Simulation summary

Q: What does MACE-MPA-0 (machine-learned potential) give for cobalt monosilicide (Pnma)?
A: The lowest optical-branch frequency at the BZ center (negative for an imaginary mode) is 154.1 1/cm.

Task: estimate the GFN1-xTB (tight binding) result for Pt3S8 (R-3).
Answer: average volume per atom 18 Å³/atom

Q: What does r2SCAN give for NaCuC2 (P4/mmm) (+0.5% uniaxial strain along [100])?
A: The lattice parameter c is 4.913 Å, the density is 2.683 g cm⁻³, the average nearest-neighbor distance ⟨dNN⟩ is 1.759 Å, the minimum first-shell coordination distance d_min of C is 1.244 Å, the distance from carbon to the furthest atom in its first coordination sphere is 1.244 Å and the mean transverse strain ε_trans is -0.080 %.
When unstrained NaCuC2 (P4/mmm) is measured, c = 4.96 Å (X-ray powder diffraction).

Q: What does LDA give for SrBi2S4 (R-3m)?
A: The harmonic average of the effective mass of holes over crystal directions is 0.387 m₀.